Task: estimate the r²SCAN result for CeMn2GeN (Cmcm).
Answer: volume 16.2 Å³ per atom

Task: estimate the r²SCAN result for Y$_{3}$Cu (Immm, orthorhombic).
Answer: volume 27.0 Å³ per atom

Q: What does r²SCAN give for LiPmGeO$_{4}$ (Pbcn, orthorhombic)?
A: The volume is 11.6 Å³ per atom.

Task: estimate the r²SCAN result for Mg$_{2}$HfTi (R3m, rhombohedral).
Answer: volume 21.1 Å³ per atom

Task: estimate the r²SCAN result for Ti$_{2}$PdN (R3m, rhombohedral).
Answer: volume 12.7 Å³ per atom

Task: estimate the r²SCAN+rVV10 result for Sc$_{6}$Bi$_{5}$Te (C2/m, monoclinic).
Answer: volume 26.5 Å³ per atom

Task: estimate the r²SCAN result for Ca$_{3}$Au$_{3}$Zn$_{8}$ (Immm, orthorhombic).
Answer: volume 18.7 Å³ per atom

Q: What does r²SCAN give for CdP2 (P21/c)?
A: The volume is 23.5 Å³ per atom.
In experiments on CdP2 (Pna21), the volume is 23.07 Å³/atom (diffraction).